kosmochlor (CrNaSi2O6) by B3LYP => isotropic shear modulus 79.2 GPa, isotropic Young's modulus 197 GPa, isotropic Poisson's ratio 0.246, elastic constant C11 215 GPa, elastic constant C12 89.2 GPa, elastic constant C13 57.2 GPa
spinel Sn3N4 [Fd-3m] by optB88-vdW => isotropic shear modulus 94.7 GPa, isotropic Young's modulus 238 GPa, isotropic Poisson's ratio 0.255, elastic constant C11 245 GPa, elastic constant C12 120 GPa, elastic constant C13 120 GPa [experiment: shear modulus 64 GPa (γ, spinel, nanoindentation)]
hauerite (MnS2) by DFT (r2SCAN) => isotropic shear modulus 39.3 GPa, isotropic Young's modulus 98.4 GPa, isotropic Poisson's ratio 0.253, elastic constant C12 38.6 GPa, elastic constant C13 38.6 GPa, elastic constant C44 37.7 GPa
TaGa3Ca3Si2O14 [P321, #150] by HSE06+D3 => isotropic shear modulus 42.7 GPa, isotropic Young's modulus 114 GPa, isotropic Poisson's ratio 0.336, elastic constant C11 164 GPa, elastic constant C12 80.1 GPa, elastic constant C13 83.2 GPa [experiment: C11 156.3 GPa (impedance and pulse-echo), C12 83.15 GPa (4.2 K, ultrasonic pulse-echo), C13 77.6 GPa (296 K, at constant electric field)]
wulfenite (MoPbO4) by PBE+U => isotropic shear modulus 22.7 GPa, isotropic Young's modulus 61.1 GPa, isotropic Poisson's ratio 0.344, elastic constant C11 98.1 GPa, elastic constant C12 59.1 GPa, elastic constant C13 47.9 GPa [experiment: shear modulus 25.05 GPa (298 K, Hill average from single-crystal elastic constants, ultrasonic pulse), Young's modulus 66 GPa, Poisson's ratio 0.35, C11 108 GPa (experiment of Gabrielyan 1975), C12 63.2 GPa (experiment of Gabrielyan 1975), C13 53 GPa (wulfenite, 298 K)]
diaspore (AlO2H) by rev-vdW-DF2 => isotropic shear modulus 117 GPa, isotropic Young's modulus 279 GPa, isotropic Poisson's ratio 0.196, elastic constant C11 330 GPa, elastic constant C12 89.3 GPa, elastic constant C13 76.6 GPa [experiment: shear modulus 117.2 GPa (by Brillouin spectroscopy, on a single crystal)]
Fe4O5 [Cmcm, #63] by DFT-PBEsol => isotropic shear modulus 63.1 GPa, isotropic Young's modulus 170 GPa, isotropic Poisson's ratio 0.351, elastic constant C11 306 GPa, elastic constant C12 147 GPa, elastic constant C13 121 GPa
rock-salt EuTe by LAK => isotropic shear modulus 24.0 GPa, isotropic Young's modulus 58.4 GPa, isotropic Poisson's ratio 0.219, elastic constant C11 86.8 GPa, elastic constant C12 8.6 GPa, elastic constant C13 8.6 GPa [experiment: C11 93.6 GPa (77.6 K), C12 6.7 GPa (77.6 K)]
Co3O4 [Fd-3m, #227] by DFT-PBEsol => isotropic shear modulus 82.5 GPa, isotropic Young's modulus 221 GPa, isotropic Poisson's ratio 0.341, elastic constant C11 333 GPa, elastic constant C12 181 GPa, elastic constant C13 181 GPa [experiment: shear modulus 83.7 GPa (polycrystal, 295 K, resonant ultrasound spectroscopy), Young's modulus 219 GPa (polycrystal, 295 K, resonant ultrasound spectroscopy), Poisson's ratio 0.308 (polycrystal, 295 K, resonant ultrasound spectroscopy)]
zinc-blende ZnS [F-43m, #216] by DFT (LDA) => isotropic shear modulus 37.3 GPa, isotropic Young's modulus 97.8 GPa, isotropic Poisson's ratio 0.311, elastic constant C11 117 GPa, elastic constant C12 71.3 GPa, elastic constant C13 71.3 GPa [experiment: shear modulus 31.5 GPa (cubic), Young's modulus 74.5 GPa (zinc blende), Poisson's ratio 0.29 (sphalerite, CVD material), C11 107.9 GPa (cubic, single crystal, 298 K), C12 65.3 GPa (single crystal, 300 K)]
SnCaO3 [Pnma, #62] by vdW-DF2 => isotropic shear modulus 72.1 GPa, isotropic Young's modulus 183 GPa, isotropic Poisson's ratio 0.266, elastic constant C11 247 GPa, elastic constant C12 79.1 GPa, elastic constant C13 88.9 GPa [experiment: shear modulus 89.3 GPa (powder, ultrasonic interferometry)]
spinel-type K2HgC4N4 by B3LYP => isotropic shear modulus 3.75 GPa, isotropic Young's modulus 10.4 GPa, isotropic Poisson's ratio 0.383, elastic constant C11 21.1 GPa, elastic constant C12 11.7 GPa, elastic constant C13 11.7 GPa
GaTi2N [P6_3/mmc, #194] by revPBE+D3 => isotropic shear modulus 128 GPa, isotropic Young's modulus 310 GPa, isotropic Poisson's ratio 0.212, elastic constant C11 339 GPa, elastic constant C12 87.9 GPa, elastic constant C13 109 GPa
NdPO4 [P2_1/c, #14] by r2SCAN+D3 => isotropic shear modulus 64.3 GPa, isotropic Young's modulus 166 GPa, isotropic Poisson's ratio 0.288, elastic constant C11 280 GPa, elastic constant C12 73.6 GPa, elastic constant C13 76.5 GPa [experiment: shear modulus 61 GPa (monazite), Young's modulus 157 GPa (monazite)]
xenotime TbPO4 by HSE06+D3 => isotropic shear modulus 65.5 GPa, isotropic Young's modulus 173 GPa, isotropic Poisson's ratio 0.320, elastic constant C11 304 GPa, elastic constant C12 31.5 GPa, elastic constant C13 103 GPa
otavite (CdCO3) by revPBE => isotropic shear modulus 28.9 GPa, isotropic Young's modulus 77.3 GPa, isotropic Poisson's ratio 0.337, elastic constant C11 145 GPa, elastic constant C12 73.4 GPa, elastic constant C13 55.2 GPa